According to revPBE, AuCu2Ag [#156] (-2.4% (10-10) biaxial strain) has a volume of 15.3 Å³/atom. At the PBEsol level, SnHfS4 [#115] (at a pressure of 3 GPa) shows a volume of 20.1 Å³/atom. According to PBE, BiScO3 [R-3c] has a volume of 13.4 Å³/atom. Experiment gives BiScO3 (C2) a volume of 13.73 Å³/atom (diffraction). According to r²SCAN+D4, B2NP [#38] has a volume of 12.6 Å³/atom. At the PBEsol level, TaZrN2 [#164] shows a volume of 11.4 Å³/atom. According to PBEsol, PbHg2ZnTe4 [Pmm2] has a volume of 35.1 Å³/atom. At the MACE-MPA-0 (machine-learned potential) level, RuCo3Si4 [R3] (-1% biaxial strain in the (0001) plane) shows a volume of 11.3 Å³/atom. According to PBE, CsCl-type AlRu (uniaxially strained by -1.6% along [001]) has a volume of 13.5 Å³/atom. When unstrained AlRu (Pm-3m) is measured, the volume is 13.39 Å³/atom (diffraction). At the PBEsol level, HfTiN2 [P-6m2] shows a volume of 10.4 Å³/atom. At the rev-vdW-DF2 level, MoAs2 [I4/mmm] shows a volume of 16.6 Å³/atom. Experiment gives MoAs2 (C2) a volume of 16.77 Å³/atom (diffraction). At the PBEsol level, Pb3Zr2Se7 [I4/mmm] shows a volume of 27.5 Å³/atom. According to PBEsol, WNbCN [#156] has a volume of 10.6 Å³/atom. At the PBE+D3(BJ) level, Bi2AuAgK4 [#12] (-0.5% (100) biaxial strain) shows a volume of 34.0 Å³/atom. According to LDA, Fe3Al [Fm-3m] has a volume of 10.8 Å³/atom. At the r2SCAN level, InPdLi2 [#216] shows a volume of 16.2 Å³/atom. At the PET-OMat-S (machine-learned potential) level, Mn2Sr3O8 [#166] shows a volume of 14.2 Å³/atom.